DFT results

## Cd₂SnZn₂Te₅ (Cm, #8)
PET-MAD-S 1.6 (machine-learned potential) results
remark: doubtful: this method may have relaxed the cell to another structure than the given one
volume: 33.5 Å³ per atom

## HfZrTaS6 (P3m1), at 0.5 GPa
HSE06+D3(BJ) results
computed electronic band gap: 0.00 eV

## ordered BaSn₀.₇₅Ge₂.₂₅ (Cm, #8), uniaxially strained by -1.6% along [001]
PBEsol results
volume: 25.0 Å³ per atom

## BeMgHgSe3 (Cm)
MACE-MPA-0 (machine-learned potential) results
enthalpy of formation: -0.71 eV/atom

## graphite (C) (P63/mmc), +4.5% shear strain between [11-20] and [0001]
r2SCAN+rVV10 results
average nearest-neighbor distance ⟨dNN⟩: 1.418 angstrom
shortest C–neighbor distance in the first coordination shell: 1.418 angstrom
longest C–X distance (X = first-shell neighbor): 1.418 angstrom

## ordered Mg₀.₅Zn₀.₅O (Cm, #8), +1.6% equibiaxial strain in (001)
PBEsol+D3 results
harmonic average of the effective mass of holes over crystal directions: 0.871 mₑ

## Hf₄Co₂NiPt (Pm, #6)
r2SCAN results
computed electronic band gap: 0.00 eV

## Al₅GaN₅As (P1, #1), +1.2% equibiaxial strain in (001)
PBEsol results
conduction-band effective mass: 0.23 mₑ

## ZrNiZnSi₂ (I-4m2, #119)
PBEsol+DMFT results
largest persistent d-electron local moment in the paramagnet: 0.019 Bohr magnetons
max. instantaneous d moment: 0.942 Bohr magnetons
quasiparticle mass enhancement: 1.048

## ordered Hg₀.₂₅Zn₀.₇₅S (P3m1, #156), -1% equibiaxial strain in (0001)
GW (G₀W₀@r2SCAN) results
computed electronic band gap: 1.89 eV

## InGaTe2 (I4cm)
PBEsol results
enthalpy of formation: -0.27 eV/atom

## C₄H₁₀N₂O₄ (P2₁2₁2₁, #19), -0.5% equibiaxial strain in (001)
HSE06+D3 results
cell length a: 5.571 angstrom
lattice constant b: 9.479 angstrom
lattice parameter c: 11.74 angstrom
theoretical density: 1.609 g/cm3
average nearest-neighbor distance ⟨dNN⟩: 1.092 angstrom
shortest H–neighbor distance in the first coordination shell: 0.976 angstrom
measured: C4H10N2O4 (P212121): a = 5.593, b = 9.827, c = 11.808 Å (diffraction, on the paper's own axes)

## MgV₂O₅ (Cmcm, #63), uniaxially strained by -2.4% along [001]
PBEsol+DMFT results
largest persistent d-electron local moment in the paramagnet: 1.015 Bohr magnetons
max. instantaneous d moment: 1.594 Bohr magnetons

## La₂PbI₂ (R-3m, #166), -0.5% equibiaxial strain in (001)
r2SCAN+D3(BJ) results
harmonic average of the effective mass of holes over crystal directions: 0.662 mₑ
median optical transition energy E_med: 1.802 eV
ΔE vs. the undeformed cell: 0.379 meV per atom
average of the two in-plane principal stresses (tension taken as positive): -0.291 GPa

## C₁₈H₁₀Br₂O₂S₂ (P2₁/c, #14)
r2SCAN+D3(BJ) results
harmonic average of the effective mass of holes over crystal directions: 4.347 mₑ

## W2FeB2 (P4/mbm)
MS-B86bl results
DOS within ~0.2 eV of EF: 0.404 states/eV per atom
spin polarization near EF: -26.82 %
maximum spin magnetic moment on a single atom: 1.692 Bohr magnetons